[PBE0] Ga2B2N3As (space group No. 25), on the lattice of Al2B2N3As: computed smallest direct gap = 2.631 eV
[GW (G0W0 from PBE)] AlInGa2S6 (space group No. 146): computed smallest direct gap = 1.985 eV
[r2SCAN0] SnO (space group No. 31): computed smallest direct gap = 3.555 eV [observed: SnO (P4/nmm): smallest direct gap = 2.27 eV]
[rev-vdW-DF2] AlPS4 (space group No. 23): computed smallest direct gap = 2.460 eV
[GW (G0W0 from PBE)] MoSSe (space group No. 186): computed smallest direct gap = 2.052 eV
[DFT (LDA)] GaInN2 (space group Cm): computed smallest direct gap = 0.612 eV [observed: In0.5Ga0.5N (alloy, wurtzite, P63mc): band gap = 1.75 eV (film, 295 K, optical absorption)]
[DFT-PBEsol] InGaAlP3 (space group No. 8), +1% uniaxial strain along [010]: computed smallest direct gap = 1.594 eV
[HSE06@PBE] Na2SrSnO4 (space group No. 187), +0.8% uniaxial strain along [0001]: computed smallest direct gap = 2.478 eV